DFT results

We ran HSE06+D3 on β-GaS (P63/mmc) and found that its incompressibility is 41 GPa. Experimentally, it has a bulk modulus of 37 GPa. We ran r2SCAN on AlB2-type CrB2 (P6/mmm) and found that its incompressibility is 226 GPa. Experimentally, it has a bulk modulus of 228 GPa. We ran vdW-DF-cx on alpha-CsCl (Pm-3m) and found that its incompressibility is 18 GPa. As measured, it has a bulk modulus of 18.22 GPa (CsCl type, single crystal, 286 K, adiabatic, ultrasonic pulse). When Nb2AlC MAX phase (P63/mmc) is calculated with r2SCANh, the incompressibility is 187 GPa. Measurements on it find a bulk modulus of 208 GPa (powder, synchrotron X-ray diffraction in diamond-anvil cell). We ran HSE06 on zinc-blende ZnTe and found that its incompressibility is 47 GPa. Measurements on it find a bulk modulus of 51 GPa (zincblende). We ran r2SCAN+rVV10 on LiSrAlF6 (LiSAF) and found that its incompressibility is 68 GPa. When Nb (Im-3m) is calculated with LAK, the incompressibility is 160 GPa. Experimentally, it has a bulk modulus of 168 GPa (bcc). When LiIn (Fd-3m) is calculated with r2SCAN+D3, the incompressibility is 43 GPa. When it is measured, the bulk modulus is 47 GPa. When Tl3AsSe3 (R3m) is calculated with revPBE (remark: it relaxed far from the starting structure), the incompressibility is 3 GPa. We ran B3LYP on Mn2SiO4 (Pnma) and found that its incompressibility is 120 GPa. As measured, it has a bulk modulus of 128 GPa (300 K, isothermal, isotropic average). We ran r2SCAN+rVV10, Reuss's bound at 300 K on NaCl-type YbTe and found that its incompressibility is 43 GPa. Experiment gives YbTe (Fm-3m) a bulk modulus of 46 GPa (298 K). We ran r2SCANh on Mg2Si (Fm-3m) and found that its incompressibility is 59 GPa. As measured, Mg2Si (Fm-3m) has a bulk modulus of 55 GPa (Voigt average from measured stiffnesses).